Calculated properties

crystal & symmetry & case & method & remark & result & experimental value \\
\hline
tetragonal GaWO4F & No. 129 & - & DFT-PBEsol & - & low-frequency dielectric constant 9 & - \\
tetragonal MgCd3Zr4Zn4 & No. 107 & - & DFT (r2SCAN) & - & ΔEf -0.1 eV atom⁻¹ & - \\
tetragonal Al2CS & No. 115 & - & DFT-PBEsol & - & average volume per atom 15 Å³ per atom & - \\
orthorhombic Ir3Cu & No. 47 & - & hybrid DFT (HSE06) & - & calculated bandgap energy 0.0 eV & - \\
monoclinic CsKLi2ZrTe4 & No. 3 & - & DFT-PBEsol & - & lowest zone-center optical phonon frequency (negative if imaginary) 27.40 1/cm; average ε∞ 5.123; n∞ (orientational average) 2.263 & - \\
orthorhombic Mo2WSi6 & No. 21 & - & OFR2 & doubtful: it includes the strain energy of another functional's geometry & ΔEf -0.4 eV atom⁻¹ & - \\
orthorhombic MoPt5 & No. 65 & - & AM05 & doubtful: it includes the strain energy of another functional's geometry & ΔEf -0.2 eV atom⁻¹ & - \\
MgZnGe2O6 & C2/c & - & vdW-DF-cx & doubtful: it includes the strain energy of another functional's geometry & ΔEf -1.9 eV atom⁻¹ & - \\
CsRb2KS2 & P-4m2 & +3.6% uniaxial strain along [100] & PET-OMat-S+D3(BJ) (machine-learned potential) & - & average volume per atom 39 Å³ per atom & - \\
monoclinic InBiTe2 & No. 12 & - & MACE-MPA-0 (machine-learned potential) & - & ΔEf -0.2 eV atom⁻¹ & - \\
monoclinic PdTeBr2 & No. 11 & - & rVV10 & - & calculated bandgap energy 0.2 eV & - \\
NbB2 & R-3m & - & PBEsol+DMFT & - & long-time d-shell moment in the paramagnet (maximum over sites) 0.113 μB; highest instantaneous on-site magnetic moment of the d electrons 1.685 μB; quasi-particle mass in units of the bare band mass 1.079 & - \\
rhombohedral ordered AlAs0.6Sb0.4 & No. 160 & - & hybrid DFT (HSE06) & - & electron effective mass 0.13 m_e & - \\
monoclinic barium bismuthate & No. 12 & - & optB88-vdW & - & average volume per atom 17 Å³ per atom & volume 16.42 Å³/atom (diffraction) \\
tetragonal Ba2V2Se2OF2 & No. 139 & +0.75% uniaxial deformation along [100] & SevenNet-0 (machine-learned potential) & not the ground state; without LO-TO splitting & top zone-centre optical mode 232 1/cm & - \\
tetragonal MoNiCu & No. 107 & - & DFT (r2SCAN) & - & density 9.697 g/cm3; mean nearest-neighbour (NN) spacing 2.524 angstrom; length of lattice vector a 2.615 angstrom; length of lattice vector c 10.93 angstrom; average distance from the Mo site to its 12 nearest neighbors 2.640 angstrom & - \\